First-principles data

DFT-PBEsol predicts that LaCu2 in P6/mmm (+0.8% uniaxial strain along [0001]) has a mean transverse normal strain of -0.210 %.
PBE0 gives tetragonal GaIn$_{2}$N$_{3}$ in I4/mmm a computed lowest direct bandgap of 2.635 eV.
PET-OMAD-S (machine-learned potential) predicts that hexagonal-diamond Ge (lonsdaleite-type starting structure) has a bulk elastic modulus of 60 GPa. As measured, Ge (4-coordinated, Fd-3m) has a bulk modulus of 75 GPa.
r2SCAN+rVV10 gives hexagonal LiO (pressure: 1.5 GPa) an atomic volume of 7.7 Å³/atom. In the lab, LiO (P63/mmc) at ambient pressure shows a volume of 8.37 Å³/atom (diffraction).
DFT-r2SCAN predicts that tetragonal ZnNaGe in P4/nmm has an atomic volume of 20.1 Å³/atom.
HSE06@PBE gives rhombohedral As$_{2}$K$_{4}$Zn in R$\bar{3}$m, #166 (at 0.5 GPa) a computed lowest direct bandgap of 1.472 eV.
DFT-PBE gives tetragonal Pd$_{2}$CaSi$_{2}$ in I4/mmm an atomic volume of 17.9 Å³/atom.
DFT-PBE predicts that hcp Ag in P6$_{3}$/mmc (relaxed from hcp) (remark: doubtful) has a Fermi velocity averaged over the Fermi surface of 12.94 10⁵ m/s and an E − E$_{fcc}$ of -2.95 meV per atom.
optB86b-vdW predicts that vacancy-ordered double perovskite Cs$_{2}$TeI$_{6}$ ((001) in-plane biaxial strain of +2.4%) has a computed lowest direct bandgap of 1.530 eV.
DFT-PBEsol predicts that B2 AgMg in Pm$\bar{3}$m has an electronic DOS in a window of about ±0.2 eV centered on the Fermi energy of 0.277 states/eV per atom, a Fermi velocity averaged over the Fermi surface of 12.69 10⁵ m/s, an isotropic shear modulus μ (Hill approximation) of 31.93 GPa, a VRH-averaged elastic modulus E of 83.57 GPa, an elastic stiffness c11 of 90.94 GPa and an elastic stiffness c12 of 63.77 GPa. When AgMg (Pm-3m) is measured, the C11 is 87.2 GPa (beta', single crystal, 77 K) and the C12 is 56.35 GPa (beta', single crystal, 300 K).
PBE+D3(BJ) gives rhombohedral AlBNP in R3m (+3% shear deformation between [1$\bar{1}$00] and [0001]) a computed bandgap energy of 0.63 eV.
DFT-r2SCAN gives trigonal AlB$_{2}$N$_{2}$P in P3m1 ((0001) in-plane biaxial strain of -3%) an E$_{strained}$ − E$_{unstrained}$ of 27.91 meV per atom and an average in-plane stress (σ$_{xx}$ + σ$_{yy}$)/2 (tensile > 0) of -16.11 GPa.
DFT-PBE gives trigonal AlInN$_{2}$ in P3m1 an atomic volume of 13.2 Å³/atom.
MS2 predicts that CaCdC2O6 in R-3 (remark: doubtful: it includes the strain energy of another functional's geometry) has a mixing energy relative to CaCO$_{3}$ and CdCO$_{3}$ in the R$\bar{3}$c structure of -0.858 meV per atom.
revPBE predicts that trigonal TiCuAg$_{2}$ in P3m1 (remark: doubtful: it includes the strain energy of another functional's geometry) has a formation energy of 0.15 eV per atom.
SevenNet-0+D3(BJ) (machine-learned potential) predicts that ScAlN2 in R3m (-0.5% uniaxial strain along [1-100]) has an atomic volume of 12.2 Å³/atom.
DFT-PBEsol predicts that MoSi2-type Al$_{2}$Os has a bulk elastic modulus of 201 GPa.
EAM (force field) predicts that L12 PtPd$_{3}$ has an atomic volume of 14.6 Å³/atom.
DFT-PBEsol predicts that tetragonal CuNa$_{2}$O$_{2}$ in I4/mmm has a formation energy of -1.05 eV per atom.
HSE06@PBE gives trigonal Zn$_{2}$SSe in P3m1 a computed lowest direct bandgap of 2.644 eV.
DFT-PBEsol predicts that tetragonal KCsF$_{2}$ in P4/mmm has an atomic volume of 23.2 Å³/atom.
PBE0@PBE predicts that 6H-SiC in P6$_{3}$mc (-0.8% uniaxial deformation along [0001]) has a computed lowest direct bandgap of 4.803 eV. Measurements on unstrained SiC (3C, F-43m) find a smallest direct gap of 6.0 eV (298 K).
PET-OMAD-S (machine-learned potential) predicts that tetragonal Cu$_{2}$LuSi$_{2}$ in I4/mmm has an isotropic shear modulus μ (Hill approximation) of 58.69 GPa, a VRH-averaged elastic modulus E of 151.1 GPa, an elastic stiffness c11 of 187.6 GPa, an elastic stiffness c12 of 61.09 GPa, an elastic stiffness c13 of 94.74 GPa and an elastic stiffness c33 of 197.2 GPa.
DFT-PBEsol predicts that ScCo2Si2 in I4/mmm has a computed bandgap energy of 0.00 eV.